First-principles data

Within r2SCAN, a two-dimensional (2D) nanosheet of Ga6Te3Se2S (uniaxially strained by +6% along a shortest lattice vector) (remark: doubtful) is found to have a conduction band minimum below the vacuum level of 4.48 eV. Within GLLB-SC, Be2YN2Cl (P-6m2) (+1.6% biaxial (0001) strain at constant perpendicular cell length) is found to have a CBM effective mass of 1.20 m₀. Within rSCAN, HfSn2SiO8 (Pmmm) ((001) biaxial strain, ε = -2%) is found to have an orientationally averaged effective hole mass (harmonic average) of 2.080 m₀. Al6N2As3Sb (P3m1) (on the lattice of Ga6N2As3Sb) was studied in LDA, where its avg. NN distance rNN equals 2.186 Å. Ba2LaCu3O7 (Pmmm) ([001] axis strained uniaxially by -3%) was studied in PET-MAD-S 1.6 (machine-learned potential), where its volume equals 13.5 Å3/atom. Within MACE-MPA-0 (machine-learned potential), Zn4ZrP2Sb2 (P4/mmm) is found to have a ΔHf of -0.19 eV atom⁻¹. ordered Sn0.0625Ge0.0625Si0.875 (P-42m) was studied in GFN1-xTB (tight binding), where its Voigt–Reuss–Hill shear modulus equals 42.36 GPa, its E_Hill equals 108.5 GPa, its elastic tensor component C11 equals 124.3 GPa, its elastic tensor component C12 equals 61.38 GPa, its elastic tensor component C13 equals 62.15 GPa and its elastic tensor component C33 equals 124.5 GPa. VIr2NiSi4 (P4/mmm) was studied in PET-OMat-S (machine-learned potential), where its volume equals 12.7 Å3/atom. Within PBEsol, NbSiC2 (P3m1) is found to have a mean density of states in a window of roughly ±0.2 eV centred on EF of 0.248 states/eV per atom, a Voigt–Reuss–Hill shear modulus of 71.47 GPa, an E_Hill of 192.1 GPa, an elastic tensor component C11 of 349.7 GPa, an elastic tensor component C12 of 108.3 GPa and an elastic tensor component C13 of 136.9 GPa. ordered Sn0.5Si0.5O2 (P63) was studied in PBE, where its ρ equals 2.944 g/cm^3, its avg. NN distance rNN equals 1.681 Å, its unit-cell edge length a equals 5.391 Å, its cell parameter along the c axis equals 9.447 Å and its mean bond length between the Sn site and its 4 nearest neighbours equals 1.945 Å. WAl3 (I4/mmm) was studied in PET-MAD-S 1.6 (machine-learned potential), where its ΔHf equals -0.21 eV atom⁻¹. Within PBE, CdMnTe2 (Cmmm) (+2% biaxial strain in the (100) plane) is found to have a unit-cell edge length a of 8.594 Å, a b of 12.20 Å, a cell parameter along the c axis of 4.119 Å, a ρ of 6.498 g/cm^3, an avg. NN distance rNN of 2.976 Å and a minimum distance from Mn to its nearest neighbors of 2.974 Å. Experiment gives VS (phase not stated) a density of 4.89 g/cm³ (specific gravity). Within PBEsol, VS (Fm-3m) (remark: not the ground state) is found to have a ρ of 4.931 g/cm^3, an avg. NN distance rNN of 2.409 Å, a unit-cell edge length a of 4.817 Å and a mean bond length between the S site and its 6 nearest neighbours of 2.409 Å. AgSn3 (Pm-3m) (strained +3% in shear between [001] and [110]) was studied in PBEsol (remark: doubtful), where its mean density of states in a window of roughly ±0.2 eV centred on EF equals 0.389 states/eV per atom. Within PBE, ScInN2 (R-3m) (-1% biaxial strain in the (0001) plane) is found to have a static dielectric constant of 44.4. Within PBEsol, Li2TaAsO6 (R-3) is found to have a volume of 9.6 Å3/atom. WP2 (C2/m) (-1.6% uniaxial strain along [010]) was studied in rev-vdW-DF2, where its mean density of states in a window of roughly ±0.2 eV centred on EF equals 0.290 states/eV per atom, its energy relative to the unstrained structure equals 3.272 meV atom⁻¹ and its σ (uniaxial, tension positive) equals -4.504 GPa. Within PET-OMat-S (machine-learned potential), Pt2CoNi2Al5 (C2/m) ([010] axis strained uniaxially by +1.6%) is found to have an energy relative to the unstrained structure of 1.416 meV atom⁻¹ and a σ (uniaxial, tension positive) of 2.121 GPa. Within PBEsol+D3(BJ), AgAlSSe (Cc) (-0.75% biaxial strain in the (010) plane) is found to have a CBM effective mass of 0.17 m₀. Measurements on HfSiO4 (I41/amd) find a volume of 10.73 Å³/atom (diffraction). HfSiO4 (P63mc) was studied in PET-MAD-S 1.6 (machine-learned potential), where its volume equals 22.9 Å3/atom. PbZnO2 (P4mm) ([110] axis strained uniaxially by -1.2%) was studied in rev-vdW-DF2 (remark: doubtful), where its CBM effective mass equals 0.73 m₀. Ir2PtNiAl4 (Pm) was studied in PBEsol, where its ΔHf equals -0.78 eV atom⁻¹. Within HSEsol, BaGeP2O8 (C2/m) (on the lattice of BaMoP2O8) is found to have a theoretical min. direct gap of 5.655 eV. ordered In0.5Al0.5P0.25Sb0.25As0.5 (C2) was studied in PBE, where its CBM effective mass equals 0.05 m₀.